According to rev-vdW-DF2, Al2SeSCl2 [Pm] has a heat of formation of -1.3 eV per atom.

According to AK13, CoCl3 (cobalt(III) chloride) [C2/m] has a calculated electronic band gap of 1.7 eV.

At the r²SCAN+SOC level, Hf4N3 [C2/m] shows a density of states N(E) averaged over approximately E_F ± 0.2 eV of 0.352 states/eV per atom.

According to DFT-r2SCAN, TiNb3Pd12 [P-3m1] (keeping the Zr3TiPd12 lattice) has a density of states N(E) averaged over approximately E_F ± 0.4 eV of 0.894 states/eV per atom.

At the DFT-HSE06 level, body-centered cubic silver phosphate ((001) plane strained biaxially by +2.25%) shows a calculated electronic band gap of 1.8 eV.

At the rVV10 level, ZnNb2Se6 [C2/m] shows a density of states N(E) averaged over approximately E_F ± 0.2 eV of 0.271 states/eV per atom.

According to HSE12s+SOC, GaGeBi2 [Fm-3m] has an atomic volume of 26 A^3/atom.

According to WC, Hf2S [P63/mmc] (remark: doubtful) has a density of states N(E) averaged over approximately E_F ± 0.2 eV of 0.509 states/eV per atom.

According to SCAN+rVV10, YAlCu2O2Se2 [P4mm] (on the lattice of YScCu2O2Se2) has a calculated electronic band gap of 0.0 eV.

At the r²SCAN+D3(BJ) level, FeV2S6 [C2/m] (+1% uniaxial strain along [010]) shows a density of states N(E) averaged over approximately E_F ± 0.2 eV of 0.333 states/eV per atom, an energy relative to the unstrained structure of 0.503 meV atom⁻¹ and an axial stress under uniaxial loading (tensile positive) of 0.934 GPa.

According to HSEsol, IrRu8 [I4/mmm] has a calculated electronic band gap of 0.0 eV.

At the HISS level, KHBr2 [R-3m] shows an effective mass of electrons of 0.44 m0.

According to HSE06+D3, SeOCl2 [P21/m] has a calculated minimum direct energy gap of 4.718 eV, a Hill shear modulus of 3.79 GPa, a polycrystalline Young's modulus (Hill) of 9.30 GPa and a VRH Poisson's ratio of 0.226.

According to DFT-r2SCAN, TiPdNi4 [F-43m] (+2.4% uniaxial strain along [001]) has a theoretical density of 8.923 g/cm^3, a mean nearest-neighbour distance of 2.450 angstrom, a smallest first-neighbour distance of titanium of 2.722 angstrom, a longest Ti bond length in the first coordination shell of 2.865 angstrom and a mean lateral strain ε_lat of -0.709 %.

According to M08-SO, Ga2S3 (gallium(III) sulfide) [R-3m] (under 4.5 GPa pressure) has a calculated minimum direct energy gap of 3.653 eV. Experimentally, Ga2S3 (monoclinic, Cc) at ambient pressure has a band gap of 3.05 eV (single crystal, 300 K, thermoreflectance).

According to DD-RSH-CAM, C8H10N2O6 [P1] has a calculated minimum direct energy gap of 7.312 eV.